Compound & Symmetry & System & observed & Functional & Remark & K$_{0}$ [GPa] \\
\hline
half-Heusler NiTiGe & - & - & - & SevenNet-0+D3(BJ) (machine-learned potential) & - & 161 \\
In4GaN3As2 & R3m & - & - & PET-MAD-S 1.6 (machine-learned potential) & - & 89 \\
trigonal Zn$_{3}$CdS$_{2}$Se$_{2}$ & P3m1, No. 156 & - & - & GGA-PBE & - & 57 \\
BaSrZr2O6 & Fm-3m & - & - & MACE-MPA-0 (machine-learned potential) & - & 153 \\
face-centered cubic Li & - & - & Li (Im-3m): bulk modulus 11.556 GPa (isothermal, piston-cylinder compression) & PET-MAD-S 1.6 (machine-learned potential) & - & 14 \\
trigonal Cu$_{2}$AgIn & P$\bar{3}$m1, No. 164 & - & - & PET-OMat-S (machine-learned potential) & - & 83 \\
trigonal GaBP$_{2}$ & P3m1, No. 156 & - & - & PW91 & - & 104 \\
monoclinic Al$_{2}$ScYN$_{4}$ & P2/m, No. 10 & - & - & SevenNet-0 (machine-learned potential) & - & 227 \\
tetragonal Co$_{2}$RuTa & P4/mmm, No. 123 & - & - & GGA-PBEsol & - & 283 \\
tetragonal ordered Hg$_{0.8}$Zn$_{0.2}$S & I$\bar{4}$m2, No. 119 & - & - & PET-MAD-S 1.6 (machine-learned potential) & - & 58 \\
B2 GaIr & - & - & - & PW91 & doubtful: differences from other cells or methods may come from unequal k-meshes, smearings or other settings & 223 \\
Ru & Fm-3m & - & Ru (P63/mmc): bulk modulus 320.8 GPa (298 K, isothermal) & CHGNet 0.3.0 (machine-learned potential) & - & 284 \\
Pd2NiZn & Pmm2 & - & - & SevenNet-0 (machine-learned potential) & - & 165 \\
cubic Cu$_{2}$Na & Fd$\bar{3}$m, No. 227 & - & - & GGA-PBEsol & - & 71 \\
monoclinic HgCd$_{3}$S$_{3}$Se & Pm, No. 6 & - & - & Stillinger-Weber (force field) & - & 60 \\
rhombohedral ordered AlP$_{0.2}$As$_{0.8}$ & R3m, No. 160 & - & - & GFN1-xTB (tight binding) & - & 68 \\
trigonal AlCuPt & P3m1, No. 156 & - & - & MACE-MPA-0 (machine-learned potential) & - & 148 \\
Fe3CoNi8 & Pmmm & - & - & MACE-MPA-0 (machine-learned potential) & - & 207 \\
CoNiCu2 & P4mm & - & - & EAM (force field) & - & 137 \\
ε-TiH$_{2}$ & - & - & bulk modulus 142 GPa (powder, synchrotron X-ray diffraction to 90 GPa) & PET-OMat-S (machine-learned potential) & - & 130 \\
beta-AlCo & - & on the lattice of CoFe & unstrained AlCo (Pm-3m): bulk modulus 162 GPa & r²SCAN & - & 181 \\
cubic ZrO$_{2}$ & - & - & ZrO2 (cubic, Fm-3m): bulk modulus 239 GPa (film, nanostructure, nanocrystalline, 5-10 nm grains, stabilizer-free, derived from indentation, nanoindentation) & GGA-PBEsol & doubtful & 254 \\
Ni & Fm-3m & - & bulk modulus 190 GPa (polycrystal, 300 K) & GGA-PBE & - & 200 \\
tetragonal ordered Sc$_{0.5}$In$_{0.5}$N & P4/mmm, No. 123 & - & - & r²SCAN & - & 198 \\
tetragonal ZrCaO$_{2}$S & P4/mmm, No. 123 & - & - & MACE-MPA-0 (machine-learned potential) & - & 77 \\
tetragonal PbZrSr$_{2}$O$_{6}$ & P4/mmm, No. 123 & - & - & WC & - & 141 \\
rock-salt InN & Fm$\bar{3}$m, No. 225 & - & bulk modulus 163 GPa (rock-salt, high-pressure phase, zero-pressure value, energy-dispersive XRD) & DFT-LDA & - & 190 \\
cubic AlRuLa$_{2}$O$_{6}$ & Fm$\bar{3}$m, No. 225 & - & - & MACE-MPA-0 (machine-learned potential) & - & 192 \\
trigonal MoHfCN & P3m1, No. 156 & - & - & PET-MAD-S 1.6 (machine-learned potential) & - & 268 \\
Mg3Fe3As4 & P-43m & - & - & PET-OMat-S (machine-learned potential) & not the ground state & 60 \\
cubic Pt$_{3}$PdTi$_{4}$Si$_{4}$ & P$\bar{4}$3m, No. 215 & - & - & GGA-PBEsol & - & 175 \\
body-centered tetragonal Pa & - & - & bulk modulus 118 GPa (Pa-I, body-centered tetragonal, 298 K, isothermal, Birch-Murnaghan fit, high-pressure X-ray diffraction) & PET-OMat-S (machine-learned potential) & - & 85 \\